Relaxed structures from a DFT study of Au on Si's site in Si2CN4 (Aea2)

They can include metastable forms and reference structures, such as a clean host or a free molecule. Learned potentials proposed many of the starting structures, and made any amorphous part.

A periodic cell (AuC24N96Si47, charge +1), relaxed in r2SCAN:
168
Lattice="0 -13.9259 0 0 0 -14.5487 10.9346 -6.963 -7.2743" pbc="T T T"
N 10.732 -8.183 -21.651
Au 10.677 -19.053 -21.614
C 10.769 -7.008 -21.649
N 10.233 -17.091 -21.022
Si 7.665 -18.12 -19.391
Si 10.38 -16.8 -19.387
Si 8.737 -9.826 -19.419
C 8.168 -7.023 -19.154
N 8.335 -8.219 -19.116
N 7.982 -5.836 -19.117
N 10.774 -15.182 -18.997
N 7.546 -10.836 -18.687
N 10.256 -10.175 -18.669
N 6.129 -17.804 -18.624
N 8.876 -17.183 -18.593
Si 4.967 -9.928 -17.06
Si 7.726 -11.177 -17.01
Si 10.413 -9.783 -16.999
Si 5.995 -4.227 -16.956
Si 8.687 -16.799 -16.941
N 10.78 -8.146 -16.78
N 8.212 -15.199 -16.671
C 8.159 -13.996 -16.719
N 8.088 -12.79 -16.7
C 10.886 -6.949 -16.682
N 5.611 -5.951 -16.683
C 5.32 -7.074 -16.434
N 6.198 -10.805 -16.268
N 3.46 -10.178 -16.282
N 8.902 -10.163 -16.256
N 7.5 -17.826 -16.192
N 10.212 -17.066 -16.186
N 4.999 -8.27 -16.183
N 4.763 -3.294 -16.207
Si 3.852 -9.159 -14.983
Si 4.945 -16.771 -14.552
Si 6.034 -11.127 -14.572
Si 8.745 -9.79 -14.58
Si 2.183 -4.105 -14.565
Si 7.673 -18.095 -14.495
Si 10.385 -16.712 -14.51
N 5.321 -15.122 -14.371
N 8.307 -8.175 -14.361
N 10.728 -15.082 -14.254
C 5.481 -13.932 -14.338
C 10.91 -13.892 -14.296
C 8.173 -6.979 -14.287
C 2.64 -6.933 -14.268
N 2.899 -12.66 -14.212
N 5.599 -12.727 -14.243
N 2.769 -8.154 -14.226
N 8.005 -5.792 -14.165
N 2.525 -5.748 -14.247
N 4.819 -10.056 -13.88
N 6.148 -17.715 -13.773
N 8.874 -17.1 -13.775
N 7.541 -10.779 -13.835
N 10.256 -10.101 -13.819
N 0.686 -3.779 -13.791
N 3.421 -3.18 -13.802
N 2.449 -11.893 -13.528
Si 4.897 -9.762 -12.171
Si 8.747 -16.731 -12.089
Si 7.672 -11.099 -12.145
Si 10.407 -9.749 -12.135
Si 0.53 -4.201 -12.12
Si 6.014 -4.138 -12.093
Si 3.273 -2.882 -12.122
N 2.874 -15.156 -11.904
N 8.33 -15.105 -11.867
C 8.181 -13.911 -11.874
N 5.126 -8.125 -11.867
C 5.388 -6.945 -11.875
N 0.171 -5.832 -11.908
N 8.018 -12.714 -11.829
N 10.782 -8.136 -11.843
C 0.004 -7.03 -11.846
N 5.626 -5.768 -11.838
Si 2.211 -11.342 -11.683
C 2.711 -14.038 -11.523
N 7.516 -17.697 -11.35
N 10.256 -17.079 -11.365
N 6.131 -10.713 -11.435
N 3.402 -10.199 -11.38
N 8.88 -10.115 -11.408
N 2.049 -3.821 -11.375
N 4.78 -3.177 -11.363
N 0.654 -10.842 -11.32
N 2.548 -12.888 -11.146
Si 7.681 -18.051 -9.67
Si 4.941 -16.726 -9.685
Si 5.989 -11.081 -9.749
Si 3.255 -9.752 -9.683
Si 8.732 -9.768 -9.731
Si 2.213 -4.13 -9.682
Si 10.469 -16.841 -9.637
Si 0.464 -11.113 -9.607
N 5.277 -15.088 -9.464
C 5.456 -13.897 -9.504
N 5.618 -12.703 -9.499
N 2.864 -8.14 -9.488
C 8.204 -6.956 -9.46
C 2.731 -6.942 -9.469
N 10.805 -15.169 -9.404
N 8.409 -8.146 -9.425
N 7.994 -5.772 -9.43
N 2.598 -5.748 -9.397
N 0.056 -12.716 -9.259
N 2.026 -10.731 -8.952
N 7.501 -10.729 -8.999
N 10.235 -10.192 -8.974
N 4.775 -10.121 -8.981
N 0.696 -3.767 -8.957
N 6.154 -17.682 -8.937
N 8.896 -17.11 -8.927
N 3.418 -3.14 -8.947
Si 2.205 -11.075 -7.26
Si 7.664 -11.132 -7.334
Si 10.375 -9.877 -7.308
Si 4.96 -9.764 -7.302
Si 0.536 -4.119 -7.278
Si 5.998 -4.131 -7.265
Si 3.271 -2.786 -7.263
Si 8.764 -16.753 -7.243
C 8.192 -13.937 -7.075
N 8.066 -12.735 -7.07
C 5.489 -6.954 -7.06
N 2.905 -15.086 -6.993
N 8.309 -15.13 -7.015
C 2.752 -13.89 -7.032
N 2.604 -12.695 -7.017
N 5.385 -8.157 -7.041
N 5.594 -5.756 -7.018
N 0.153 -5.736 -7.008
N 6.156 -10.779 -6.576
N 8.876 -10.163 -6.553
N 3.437 -10.086 -6.557
N 7.5 -17.717 -6.5
N 0.694 -10.704 -6.519
N 2.048 -3.758 -6.532
N 4.779 -3.163 -6.51
Si 6.034 -11.162 -4.911
Si 3.292 -9.751 -4.875
Si 2.193 -4.131 -4.861
Si 4.946 -16.771 -4.828
Si 0.554 -11.068 -4.828
C 5.478 -13.961 -4.604
C 0.026 -13.904 -4.626
N 5.577 -12.757 -4.619
N 0.205 -12.716 -4.633
C 2.784 -6.938 -4.607
N 2.568 -5.754 -4.596
N 5.375 -15.161 -4.52
N 3.018 -8.119 -4.544
N 4.865 -10.101 -4.175
N 2.105 -10.729 -4.142
N 0.675 -3.787 -4.117
N 3.416 -3.175 -4.098
Si 0.522 -4.201 -2.453
Si 2.162 -11.126 -2.437
Si 3.263 -2.832 -2.425
C 2.841 -13.937 -2.268
N 2.75 -12.741 -2.349
C 0.03 -7.019 -2.175
N 0.2 -5.814 -2.155
N 2.963 -15.133 -2.104
N 0.694 -10.891 -1.75
N 2.031 -3.791 -1.685

A periodic cell (AuC24N96Si47, charge +3, atomic moments summing to 1.5 μB), relaxed in r2SCAN with forces of up to 0.13 eV/Å left:
168
Lattice="0 -13.9259 0 0 0 -14.5487 10.9346 -6.963 -7.2743" pbc="T T T"
N 10.226 -17.102 -21.047
Si 7.695 -18.094 -19.408
Si 10.432 -16.788 -19.385
Si 8.734 -9.804 -19.404
C 8.219 -6.996 -19.179
N 8.11 -5.796 -19.214
N 10.864 -15.181 -19.055
N 8.332 -8.196 -19.084
N 7.537 -10.817 -18.686
N 10.253 -10.165 -18.668
N 6.158 -17.813 -18.639
N 8.906 -17.144 -18.621
Si 4.964 -9.914 -17.05
Si 8.698 -16.779 -16.955
Si 7.718 -11.169 -17.009
Si 10.413 -9.779 -16.996
Si 6.024 -4.242 -16.969
N 10.787 -8.144 -16.782
N 8.206 -15.191 -16.677
C 8.146 -13.988 -16.724
N 8.064 -12.784 -16.704
C 10.879 -6.948 -16.674
N 5.636 -5.971 -16.695
C 5.318 -7.083 -16.437
N 6.188 -10.793 -16.261
N 8.899 -10.164 -16.257
N 7.527 -17.835 -16.21
N 10.223 -17.049 -16.199
N 3.448 -10.196 -16.249
N 4.964 -8.273 -16.181
N 4.787 -3.319 -16.215
Si 3.852 -9.15 -14.953
Si 4.969 -16.78 -14.562
Si 6.029 -11.132 -14.567
Si 8.74 -9.798 -14.581
Si 2.193 -4.089 -14.557
Si 7.691 -18.109 -14.509
Si 10.394 -16.701 -14.52
N 5.356 -15.133 -14.4
C 5.491 -13.94 -14.359
N 8.297 -8.187 -14.35
C 10.926 -13.893 -14.289
N 5.572 -12.731 -14.26
C 8.184 -6.989 -14.288
C 2.62 -6.925 -14.264
N 10.743 -15.083 -14.231
N 2.746 -8.149 -14.227
N 8.037 -5.797 -14.171
N 2.494 -5.742 -14.249
N 2.919 -12.756 -14.135
N 4.815 -10.058 -13.865
N 6.165 -17.729 -13.784
N 8.884 -17.1 -13.783
N 7.535 -10.788 -13.83
N 10.257 -10.11 -13.827
N 0.695 -3.729 -13.793
N 3.439 -3.171 -13.811
N 2.556 -11.946 -13.451
Si 4.902 -9.753 -12.153
Si 10.405 -9.763 -12.152
Si 8.731 -16.731 -12.11
Si 7.663 -11.103 -12.142
Si 0.532 -4.178 -12.123
Si 6.016 -4.142 -12.103
Si 3.287 -2.87 -12.128
N 0.175 -5.819 -11.951
N 2.89 -15.139 -11.923
C 8.193 -13.915 -11.859
N 5.134 -8.119 -11.863
N 10.78 -8.139 -11.872
C 0.048 -7.019 -11.889
C 5.4 -6.94 -11.866
N 8.384 -15.106 -11.824
N 7.995 -12.727 -11.826
N 5.643 -5.764 -11.822
Si 2.256 -11.358 -11.612
C 2.741 -14.041 -11.481
N 7.524 -17.701 -11.355
N 10.256 -17.09 -11.358
N 6.132 -10.71 -11.419
N 3.411 -10.179 -11.353
N 8.884 -10.125 -11.414
N 2.053 -3.804 -11.385
N 4.793 -3.169 -11.372
N 0.666 -10.882 -11.337
N 2.588 -12.9 -11.069
Si 7.669 -18.055 -9.678
Si 10.401 -16.752 -9.675
Si 4.947 -16.712 -9.694
Si 5.984 -11.069 -9.729
Si 8.732 -9.765 -9.743
Si 3.256 -9.727 -9.66
Si 2.221 -4.118 -9.692
Si 0.459 -11.125 -9.604
N 5.314 -15.083 -9.47
C 5.476 -13.888 -9.489
N 5.63 -12.693 -9.46
N 8.446 -8.129 -9.459
C 2.736 -6.927 -9.452
C 8.24 -6.941 -9.464
N 10.905 -15.176 -9.367
N 2.848 -8.128 -9.441
N 2.621 -5.731 -9.409
N 8.064 -5.749 -9.394
N 0.032 -12.713 -9.242
N 2.026 -10.736 -8.956
N 7.498 -10.695 -8.987
N 10.235 -10.201 -8.978
N 4.773 -10.105 -8.956
N 0.699 -3.768 -8.967
N 3.423 -3.123 -8.957
N 6.155 -17.688 -8.945
N 8.889 -17.076 -8.935
C 10.846 -6.956 -7.368
Si 2.204 -11.087 -7.265
Si 7.662 -11.079 -7.322
Si 10.376 -9.858 -7.318
Si 4.948 -9.756 -7.278
N 10.755 -8.115 -7.251
Si 0.542 -4.122 -7.291
Si 6.002 -4.13 -7.273
Si 3.28 -2.781 -7.273
Au 10.726 -18.948 -7.204
Si 8.734 -16.697 -7.249
C 8.231 -13.878 -7.062
N 8.097 -12.681 -7.059
N 2.928 -15.085 -6.981
N 8.377 -15.072 -7.01
C 2.757 -13.893 -7.018
N 2.589 -12.699 -6.989
N 5.348 -8.148 -6.988
C 5.495 -6.951 -7.029
N 5.65 -5.757 -7.003
N 0.171 -5.739 -7.007
N 6.154 -10.761 -6.556
N 8.878 -10.096 -6.552
N 7.507 -17.674 -6.515
N 0.69 -10.715 -6.516
N 3.424 -10.101 -6.532
N 2.055 -3.753 -6.543
N 4.787 -3.17 -6.518
Si 6.025 -11.16 -4.897
Si 3.275 -9.742 -4.862
Si 2.206 -4.131 -4.879
Si 4.964 -16.778 -4.84
Si 0.545 -11.095 -4.845
C 5.483 -13.965 -4.602
C 0.012 -13.909 -4.609
N 5.565 -12.757 -4.602
C 2.755 -6.944 -4.596
N 2.564 -5.758 -4.604
N 5.392 -15.167 -4.529
N 0.181 -12.715 -4.546
N 2.951 -8.133 -4.503
N 4.837 -10.107 -4.159
N 2.074 -10.735 -4.098
N 0.69 -3.776 -4.124
N 3.437 -3.192 -4.106
Si 0.54 -4.168 -2.465
Si 2.228 -11.16 -2.433
Si 3.299 -2.874 -2.437
N 2.588 -12.79 -2.259
C 2.798 -13.979 -2.235
C 0.105 -7.012 -2.165
N 0.247 -5.817 -2.179
N 3.016 -15.156 -2.122
N 0.68 -10.843 -1.713
N 2.039 -3.783 -1.685

A periodic cell (AuC24N96Si47, charge -3), relaxed in r2SCAN with forces of up to 0.25 eV/Å left:
168
Lattice="0 -13.9259 0 0 0 -14.5487 10.9346 -6.963 -7.2743" pbc="T T T"
N 10.131 -16.614 -21.034
C 10.771 -7.279 -20.985
N 10.52 -20.163 -20.413
Si 7.654 -18.11 -19.399
Si 10.355 -16.68 -19.422
Si 8.776 -9.799 -19.416
C 8.12 -7.006 -19.157
N 8.389 -8.184 -19.139
N 7.78 -5.852 -19.095
C 10.902 -13.951 -18.876
N 10.606 -15.105 -18.717
N 7.555 -10.765 -18.654
N 10.279 -10.181 -18.659
N 8.878 -17.216 -18.604
Si 8.714 -16.794 -16.969
Si 7.711 -11.13 -16.983
Si 4.953 -9.817 -16.972
Si 10.429 -9.766 -16.999
Si 5.979 -4.159 -16.968
N 10.781 -8.132 -16.765
N 8.263 -15.169 -16.685
C 8.188 -13.967 -16.737
N 8.107 -12.76 -16.728
N 5.35 -8.182 -16.73
C 5.459 -6.982 -16.746
N 5.57 -5.78 -16.707
N 7.491 -17.753 -16.203
N 10.232 -17.116 -16.21
N 6.202 -10.77 -16.231
N 3.451 -10.19 -16.249
N 8.924 -10.149 -16.227
N 4.769 -3.182 -16.217
Si 8.772 -9.779 -14.553
Si 7.643 -18.068 -14.529
Si 10.39 -16.75 -14.549
Si 4.906 -16.728 -14.545
Si 6.044 -11.085 -14.543
Si 3.262 -9.884 -14.543
Si 2.244 -4.244 -14.531
N 2.94 -8.201 -14.382
N 5.292 -15.1 -14.293
N 10.738 -15.105 -14.299
C 5.48 -13.908 -14.309
C 10.92 -13.915 -14.328
N 5.687 -12.721 -14.266
N 8.393 -8.15 -14.301
C 2.857 -7.009 -14.344
C 8.197 -6.96 -14.296
N 2.819 -5.796 -14.253
N 8.002 -5.772 -14.229
N 0.136 -1.443 -14.14
N 6.13 -17.691 -13.791
N 8.87 -17.101 -13.802
N 2.218 -10.867 -13.788
N 7.577 -10.757 -13.8
N 4.881 -10.066 -13.834
N 10.281 -10.121 -13.789
N 0.693 -4.039 -13.804
N 3.393 -3.158 -13.8
Si 2.185 -11.083 -12.181
Si 8.732 -16.736 -12.119
Si 7.705 -11.08 -12.114
Si 4.94 -9.765 -12.145
Si 10.444 -9.775 -12.103
Si 0.564 -4.23 -12.103
Si 5.977 -4.119 -12.114
Si 3.244 -2.76 -12.131
N 2.888 -15.075 -11.857
N 8.338 -15.1 -11.892
C 8.213 -13.903 -11.885
C 5.46 -6.938 -11.873
C 2.703 -13.877 -11.791
N 8.086 -12.703 -11.824
N 10.867 -8.166 -11.832
N 5.332 -8.135 -11.84
N 5.593 -5.738 -11.839
N 0.272 -5.816 -11.661
N 2.54 -12.696 -11.64
N 7.497 -17.692 -11.38
N 10.238 -17.087 -11.402
N 0.693 -10.655 -11.388
N 6.185 -10.718 -11.386
N 3.451 -10.128 -11.364
N 8.919 -10.104 -11.363
N 2.064 -3.766 -11.369
N 4.767 -3.137 -11.378
Si 7.667 -18.055 -9.697
Si 10.443 -16.879 -9.666
Si 4.93 -16.711 -9.704
Si 0.538 -11.062 -9.747
Si 6.027 -11.072 -9.711
Si 3.288 -9.771 -9.712
Si 8.791 -9.772 -9.669
Si 2.22 -4.126 -9.7
N 5.241 -15.071 -9.463
C 0.013 -13.896 -9.511
C 5.466 -13.889 -9.477
C 8.226 -6.959 -9.453
N 7.925 -5.794 -9.501
N 10.879 -15.236 -9.441
N 0.175 -12.705 -9.448
N 5.686 -12.705 -9.431
N 2.95 -8.131 -9.405
N 8.494 -8.136 -9.37
C 2.772 -6.94 -9.443
N 2.604 -5.745 -9.409
N 6.147 -17.668 -8.952
N 8.882 -17.119 -8.962
N 2.046 -10.704 -8.952
N 7.534 -10.717 -8.952
N 10.278 -10.231 -8.933
N 4.805 -10.126 -8.95
N 0.709 -3.758 -8.945
N 3.424 -3.153 -8.941
N 7.862 -15.136 -7.351
Si 8.706 -16.665 -7.273
Si 2.202 -11.07 -7.284
Si 7.694 -11.13 -7.282
Si 4.968 -9.77 -7.28
Si 0.548 -4.131 -7.277
Si 6.002 -4.118 -7.275
Si 3.269 -2.798 -7.267
C 7.962 -13.947 -7.2
Si 10.481 -9.896 -7.241
C 5.459 -6.944 -7.063
N 5.554 -5.744 -7.069
N 2.871 -15.101 -7.005
C 2.727 -13.902 -7.049
N 2.583 -12.707 -7.036
N 8.043 -12.748 -7.006
N 5.353 -8.146 -7.003
N 0.165 -5.758 -7.025
N 7.506 -17.734 -6.52
N 0.695 -10.716 -6.523
N 6.179 -10.745 -6.529
N 8.92 -10.191 -6.53
N 3.449 -10.123 -6.548
N 2.059 -3.779 -6.522
N 4.775 -3.157 -6.514
Si 6.041 -11.105 -4.854
Si 3.307 -9.795 -4.865
Si 4.925 -16.74 -4.833
Si 0.552 -11.08 -4.83
Si 2.211 -4.154 -4.848
N 0.175 -12.732 -4.673
N 5.252 -15.102 -4.579
C 0.051 -13.926 -4.633
C 5.468 -13.917 -4.609
N 5.672 -12.732 -4.577
N 2.955 -8.159 -4.602
C 2.779 -6.969 -4.634
N 2.609 -5.776 -4.615
N 2.102 -10.758 -4.153
N 6.137 -17.693 -4.085
N 4.825 -10.142 -4.115
N 0.694 -3.833 -4.095
N 3.41 -3.184 -4.087
Si 2.228 -11.177 -2.454
N 2.817 -12.784 -2.386
Si 0.543 -4.245 -2.416
Si 3.235 -2.852 -2.399
C 2.801 -13.977 -2.257
C 0.06 -7.079 -2.201
N 0.176 -5.87 -2.199
N 2.817 -15.18 -2.103
N 0.667 -11.012 -1.911
N 2.063 -3.887 -1.67
Au 0.108 -12.123 -0.276

A periodic cell (AuC24N96Si47, charge -2, atomic moments summing to 0.8 μB), relaxed in r2SCAN:
168
Lattice="0 -13.9259 0 0 0 -14.5487 10.9346 -6.963 -7.2743" pbc="T T T"
N 10.148 -16.673 -21.025
C 10.859 -7.254 -20.946
N 10.75 -20.099 -20.399
Si 7.654 -18.096 -19.398
Si 10.346 -16.678 -19.401
Si 8.769 -9.799 -19.423
N 8.418 -8.173 -19.155
C 8.149 -6.996 -19.168
N 7.837 -5.835 -19.114
C 10.9 -13.948 -18.898
N 10.602 -15.101 -18.731
N 7.543 -10.758 -18.667
N 10.272 -10.18 -18.665
N 8.871 -17.198 -18.596
Si 8.704 -16.793 -16.956
Si 7.708 -11.138 -16.999
Si 4.959 -9.821 -16.981
Si 10.426 -9.772 -17.002
Si 5.981 -4.171 -16.971
N 8.106 -12.767 -16.764
N 10.775 -8.138 -16.768
N 8.251 -15.175 -16.657
C 8.183 -13.973 -16.742
N 5.347 -8.194 -16.707
C 5.462 -6.994 -16.744
N 5.576 -5.794 -16.72
N 3.457 -10.211 -16.256
N 7.491 -17.769 -16.201
N 10.228 -17.111 -16.212
N 6.195 -10.789 -16.246
N 8.915 -10.154 -16.242
N 4.772 -3.197 -16.217
Au 0.393 -11.876 -14.659
Si 10.386 -16.746 -14.55
Si 6.032 -11.117 -14.561
Si 3.248 -9.907 -14.566
Si 8.758 -9.793 -14.566
Si 7.653 -18.085 -14.527
Si 4.914 -16.76 -14.544
Si 2.233 -4.262 -14.542
N 5.28 -15.129 -14.281
N 10.738 -15.108 -14.288
C 5.471 -13.939 -14.314
C 10.925 -13.918 -14.326
N 5.673 -12.75 -14.287
N 2.843 -8.264 -14.329
N 8.371 -8.168 -14.308
C 2.775 -7.064 -14.337
C 8.198 -6.975 -14.301
N 2.734 -5.852 -14.29
N 8.024 -5.785 -14.231
N 0.074 -1.397 -14.182
N 6.138 -17.719 -13.789
N 8.873 -17.11 -13.797
N 2.218 -10.966 -13.789
N 7.553 -10.766 -13.814
N 4.835 -10.124 -13.841
N 10.266 -10.136 -13.802
N 0.692 -4.002 -13.809
N 3.404 -3.211 -13.8
Si 4.933 -9.784 -12.159
Si 8.739 -16.745 -12.116
Si 2.178 -11.136 -12.131
Si 7.691 -11.096 -12.129
Si 10.427 -9.78 -12.122
Si 0.558 -4.222 -12.108
Si 5.993 -4.14 -12.111
Si 3.256 -2.797 -12.135
N 2.897 -15.099 -11.901
N 8.347 -15.113 -11.875
C 8.208 -13.917 -11.886
N 5.315 -8.152 -11.883
N 10.829 -8.163 -11.862
C 5.463 -6.957 -11.887
C 2.717 -13.908 -11.786
N 8.068 -12.719 -11.843
N 5.614 -5.761 -11.827
N 0.272 -5.817 -11.698
N 2.557 -12.728 -11.598
N 7.509 -17.703 -11.371
N 10.252 -17.101 -11.394
N 0.686 -10.669 -11.385
N 6.169 -10.739 -11.397
N 3.432 -10.142 -11.392
N 8.905 -10.12 -11.377
N 2.059 -3.772 -11.371
N 4.776 -3.163 -11.38
Si 7.675 -18.054 -9.687
Si 10.443 -16.84 -9.672
Si 4.933 -16.72 -9.708
Si 0.525 -11.071 -9.736
Si 6.017 -11.082 -9.718
Si 3.275 -9.769 -9.73
Si 8.777 -9.776 -9.688
Si 2.22 -4.124 -9.7
N 5.244 -15.078 -9.48
C 0 -13.902 -9.509
C 5.462 -13.895 -9.481
C 8.219 -6.96 -9.454
C 2.762 -6.939 -9.463
N 7.969 -5.782 -9.454
N 10.837 -15.198 -9.443
N 0.156 -12.709 -9.446
N 5.674 -12.71 -9.424
N 2.931 -8.131 -9.449
N 8.457 -8.143 -9.405
N 2.601 -5.744 -9.409
N 2.041 -10.709 -8.966
N 7.528 -10.722 -8.965
N 4.794 -10.124 -8.973
N 0.706 -3.762 -8.951
N 6.154 -17.666 -8.949
N 8.905 -17.135 -8.944
N 10.275 -10.202 -8.944
N 3.427 -3.151 -8.941
Si 8.712 -16.663 -7.265
N 7.911 -15.124 -7.332
Si 2.205 -11.072 -7.298
Si 7.684 -11.117 -7.293
Si 10.464 -9.888 -7.254
Si 4.958 -9.758 -7.303
Si 0.546 -4.136 -7.283
Si 6.002 -4.11 -7.271
Si 3.269 -2.793 -7.268
C 7.986 -13.932 -7.188
C 2.733 -13.898 -7.055
C 5.455 -6.933 -7.072
N 5.561 -5.733 -7.054
N 2.874 -15.096 -7.008
N 2.591 -12.702 -7.044
N 8.04 -12.732 -7.002
N 5.339 -8.134 -7.036
N 0.175 -5.763 -7.031
N 3.443 -10.115 -6.562
N 7.51 -17.723 -6.519
N 0.694 -10.723 -6.541
N 6.172 -10.725 -6.545
N 8.913 -10.179 -6.54
N 2.056 -3.774 -6.527
N 4.78 -3.142 -6.513
Si 0.551 -11.088 -4.858
Si 6.028 -11.097 -4.873
Si 3.303 -9.781 -4.882
Si 2.208 -4.147 -4.854
Si 4.928 -16.734 -4.829
N 0.185 -12.733 -4.651
C 0.038 -13.927 -4.642
C 5.465 -13.916 -4.617
N 5.653 -12.726 -4.634
N 2.944 -8.152 -4.603
C 2.77 -6.962 -4.635
N 2.601 -5.769 -4.612
N 5.269 -15.103 -4.54
N 2.099 -10.761 -4.177
N 6.136 -17.703 -4.088
N 4.816 -10.134 -4.123
N 0.692 -3.813 -4.104
N 3.412 -3.182 -4.09
Si 2.248 -11.171 -2.496
N 2.775 -12.79 -2.393
Si 0.538 -4.222 -2.43
Si 3.242 -2.859 -2.402
C 2.794 -13.984 -2.263
C 0.025 -7.042 -2.205
N 0.141 -5.836 -2.2
N 2.829 -15.183 -2.094
N 0.719 -10.916 -1.873
N 2.058 -3.884 -1.674

A periodic cell (AuC24N96Si47, atomic moments summing to 0.8 μB), relaxed in r2SCAN:
168
Lattice="0 -13.9259 0 0 0 -14.5487 10.9346 -6.963 -7.2743" pbc="T T T"
N 10.857 -8.222 -21.497
N 10.186 -17.023 -21.082
C 10.828 -7.12 -20.991
N 10.839 -19.944 -20.45
Si 7.633 -18.106 -19.405
Si 10.396 -16.8 -19.399
Si 8.744 -9.8 -19.399
C 8.139 -6.994 -19.155
N 10.675 -15.154 -19.108
C 10.895 -13.971 -19.145
N 8.411 -8.169 -19.147
N 7.85 -5.827 -19.107
N 7.521 -10.757 -18.654
N 10.256 -10.174 -18.658
N 8.888 -17.198 -18.644
Si 8.719 -16.774 -16.988
Si 7.678 -11.121 -16.98
Si 4.953 -9.77 -16.979
Si 10.409 -9.78 -16.988
Si 5.976 -4.127 -16.982
N 8.328 -15.142 -16.767
C 8.19 -13.945 -16.768
N 10.782 -8.152 -16.753
N 8.047 -12.748 -16.714
N 5.301 -8.143 -16.68
C 5.437 -6.945 -16.731
N 5.563 -5.746 -16.718
N 7.493 -17.722 -16.228
N 10.24 -17.102 -16.235
N 6.168 -10.744 -16.23
N 3.448 -10.172 -16.242
N 8.895 -10.146 -16.236
N 4.77 -3.142 -16.23
Si 7.652 -18.066 -14.554
Si 10.39 -16.73 -14.563
Au 0.36 -11.621 -14.628
Si 6.015 -11.105 -14.555
Si 3.267 -9.835 -14.564
Si 8.735 -9.77 -14.564
Si 2.202 -4.201 -14.569
Si 4.908 -16.738 -14.548
N 2.589 -5.838 -14.359
N 5.226 -15.103 -14.257
N 10.737 -15.097 -14.305
C 5.433 -13.916 -14.301
C 10.906 -13.905 -14.317
N 5.636 -12.727 -14.284
N 2.752 -8.248 -14.278
N 8.34 -8.15 -14.31
C 2.673 -7.042 -14.347
C 8.178 -6.956 -14.321
N 8.012 -5.764 -14.27
N 6.141 -17.691 -13.808
N 8.874 -17.095 -13.819
N 2.284 -10.999 -13.781
N 7.527 -10.743 -13.805
N 4.806 -10.112 -13.812
N 10.249 -10.107 -13.807
N 0.681 -3.873 -13.812
N 3.403 -3.224 -13.804
Si 8.71 -16.719 -12.148
Si 2.242 -11.169 -12.075
Si 7.678 -11.084 -12.124
Si 4.94 -9.766 -12.125
Si 10.397 -9.738 -12.133
Si 0.53 -4.198 -12.125
Si 5.985 -4.124 -12.133
Si 3.24 -2.836 -12.136
C 10.9 -20.839 -11.889
N 2.826 -15.142 -11.904
N 8.285 -15.103 -11.905
C 8.175 -13.903 -11.904
N 5.302 -8.136 -11.878
N 10.754 -8.11 -11.867
C 5.457 -6.942 -11.897
N 5.61 -5.747 -11.856
C 2.732 -13.945 -11.79
N 8.057 -12.704 -11.843
N 0.171 -5.82 -11.84
N 2.642 -12.754 -11.61
N 7.504 -17.7 -11.39
N 10.235 -17.028 -11.402
N 0.724 -10.73 -11.373
N 6.163 -10.727 -11.377
N 3.44 -10.136 -11.364
N 8.888 -10.107 -11.375
N 2.042 -3.82 -11.379
N 4.764 -3.16 -11.388
Si 7.648 -18.053 -9.714
Si 4.916 -16.728 -9.712
Si 10.355 -16.667 -9.715
Si 0.537 -11.102 -9.702
Si 6.006 -11.095 -9.704
Si 3.273 -9.774 -9.694
Si 8.73 -9.755 -9.696
Si 2.199 -4.146 -9.696
N 5.274 -15.101 -9.455
C 0.001 -13.919 -9.486
C 5.462 -13.911 -9.475
C 10.848 -13.848 -9.472
C 8.181 -6.943 -9.46
N 10.632 -15.029 -9.449
N 0.151 -12.724 -9.426
N 5.651 -12.721 -9.432
N 2.905 -8.149 -9.427
N 8.321 -8.139 -9.429
C 2.742 -6.955 -9.445
N 2.582 -5.762 -9.399
N 8.038 -5.746 -9.426
N 6.132 -17.697 -8.966
N 8.851 -17.078 -8.969
N 7.523 -10.741 -8.954
N 10.255 -10.083 -8.95
N 0.684 -3.783 -8.953
N 3.405 -3.157 -8.958
N 2.048 -10.734 -8.945
N 4.79 -10.131 -8.948
Si 8.675 -16.75 -7.289
Si 2.196 -11.087 -7.269
Si 7.668 -11.113 -7.281
Si 4.945 -9.777 -7.274
Si 10.413 -9.825 -7.261
Si 0.523 -4.13 -7.276
Si 5.963 -4.144 -7.292
Si 3.25 -2.798 -7.282
C 5.435 -6.958 -7.051
N 5.533 -5.758 -7.052
N 2.862 -15.104 -7.015
N 8.235 -15.142 -7.005
C 2.713 -13.907 -7.035
C 8.146 -13.94 -7.04
N 2.563 -12.712 -6.99
N 8.039 -12.74 -7.015
N 5.332 -8.159 -6.99
N 0.135 -5.748 -6.993
N 7.485 -17.758 -6.539
N 6.158 -10.753 -6.528
N 0.682 -10.714 -6.525
N 8.892 -10.163 -6.526
N 3.426 -10.122 -6.531
N 2.042 -3.778 -6.532
N 4.769 -3.151 -6.536
Si 4.921 -16.722 -4.859
Si 3.274 -9.758 -4.857
Si 2.192 -4.124 -4.855
Si 0.517 -11.063 -4.846
Si 6.002 -11.096 -4.85
N 5.27 -15.094 -4.589
C 5.439 -13.902 -4.61
N 0.105 -12.68 -4.573
N 5.599 -12.708 -4.566
N 2.871 -8.142 -4.577
C 2.711 -6.946 -4.606
N 2.543 -5.753 -4.572
N 6.135 -17.679 -4.105
N 2.068 -10.758 -4.128
N 4.795 -10.105 -4.112
N 0.684 -3.736 -4.11
N 3.409 -3.159 -4.106
Si 2.186 -11.075 -2.441
Si 0.524 -4.094 -2.437
Si 3.255 -2.799 -2.432
N 2.868 -15.091 -2.18
C 2.635 -13.91 -2.153
N 0.114 -5.697 -2.158
N 2.371 -12.731 -2.054
N 0.686 -10.629 -1.791
N 2.044 -3.774 -1.683
